1. rhombohedral PbZrMg2O6 (R3): SCAN (remark: doubtful) directionally averaged hole effective mass (harmonic mean) 2.076 m_e
2. trigonal Al5CuIrTi (P3m1), +1% (0001) biaxial strain: PBEsol+DMFT highest long-lived on-site d-electron moment in the paramagnetic (PM) phase 0.262 μB, maximum short-time (τ = 0) d-shell moment 1.696 μB, quasiparticle mass enhancement 1.135
3. orthorhombic Sn2Fe (Fddd), spin polarisation off: LDA (remark: doubtful: it includes the strain energy of another functional's geometry) ΔE relative to the FM-initialized calculation 26.48 meV per Fe atom
4. tetragonal Sr4PBiS (I4mm): HSE06 calculated direct band gap 1.052 eV, directionally averaged hole effective mass (harmonic mean) 0.469 m_e
5. rhombohedral ZnPbTe2 (R3m), +1% (0001) biaxial strain: LDA (remark: without LO-TO splitting) highest optical phonon frequency at Γ 208 cm^-1
6. orthorhombic NpLi3S4 (Pmmm): HISS (remark: doubtful: it includes the strain energy of another functional's geometry) energy difference ΔE with respect to the Fmmm ordered configuration 98.36 meV atom⁻¹
7. cubic SnK2Cl6 (Fm-3m), -0.75% strain applied along the [110] axis: PET-MAD-S 1.6 (machine-learned potential) volume 27.7 Å^3/atom [experiment: unstrained SnK2Cl6 (Fm-3m): volume 27.64 Å³/atom (diffraction)]
8. rhombohedral AgKC2N2 (R-3m), -2% strain applied along the [1-100] axis: AM05 calculated Eg 3.50 eV
9. orthorhombic Al3Pd2RhY2La (Amm2), -1.5% strain applied along the [001] axis: PET-OMat-S (machine-learned potential) volume 20.5 Å^3/atom
10. C6H13ClN2 (Cmc21): r²SCAN+D3(BJ) minimum optical phonon frequency ω_min at the Γ point (imaginary modes negative) -33.61 cm^-1
11. tetragonal Ni8IrCoNb2 (P-4m2): PBEsol (remark: doubtful: two programs disagree under PBEsol) mean density of states in a window of roughly ±0.4 eV centred on EF 1.092 states/eV per atom
12. rhombohedral Ni2AgIO6 (R3): GAM (remark: not the ground state; doubtful) net magnetization 0.00 μB/atom
13. monoclinic Al2SeSCl2 (Pm), +1.2% strain applied along the [010] axis: r²SCAN+D3(BJ) directionally averaged hole effective mass (harmonic mean) 1.488 m_e, median energy of optical excitations 8.075 eV, E(ε) − E(0) 0.782 meV atom⁻¹, σ (uniaxial, tension positive) 0.919 GPa
14. Ti2Rh2ZnCu (C2/m): SCAN+rVV10 calculated Eg 0.00 eV
15. rhombohedral Co4Ti3Mg (R-3m): EAM (force field) Voigt–Reuss–Hill shear modulus 25.55 GPa, VRH-averaged elastic modulus E 71.73 GPa, single-crystal elastic constant C11 204.3 GPa, single-crystal elastic constant C12 98.88 GPa, single-crystal elastic constant C13 77.03 GPa, single-crystal elastic constant C33 204.3 GPa
16. trigonal V2Mo2STe7 (P3m1), +1% uniaxial deformation along [0001], cell otherwise fixed: TASK mean density of states in a window of roughly ±0.4 eV centred on EF 0.311 states/eV per atom, near-EF spin polarization 25.54 %, largest on-site spin moment 1.647 μB
17. SrPd2CdAl (I-4m2): r2SCAN volume 21.6 Å^3/atom
18. orthorhombic ZnLi2GeS4 (Pmn21): HSE06 formation energy from the elements -0.99 eV/atom
19. cubic Pt3NiSi8 (Pm-3m), +1.2% (110) biaxial strain: r2SCAN (remark: doubtful) E(ε) − E(0) 1.998 meV atom⁻¹
20. Pt3Ni3Zn2 (Pmmm): PBEsol net magnetization 0.21 μB/atom
21. cubic Ir2ScHf (Fm-3m): OFR2 volume 16.8 Å^3/atom
22. rhombohedral GeSi7 (R-3m), +2.4% (0001) biaxial strain, out-of-plane dimension fixed: HSE06 mean density of states in a window of roughly ±0.2 eV centred on EF 0.385 states/eV per atom, E(ε) − E(0) 13.23 meV atom⁻¹, mean in-plane normal stress in the tension-positive convention 3.769 GPa
23. Hf2TiTaO8 (C2/m): PET-OMat-S (machine-learned potential) volume 12.1 Å^3/atom
24. orthorhombic Sn2SeTe (Pmn21), +0.8% strain applied along the [100] axis: rev-vdW-DF2 directionally averaged hole effective mass (harmonic mean) 0.258 m_e, E(ε) − E(0) 0.231 meV atom⁻¹, σ (uniaxial, tension positive) 0.327 GPa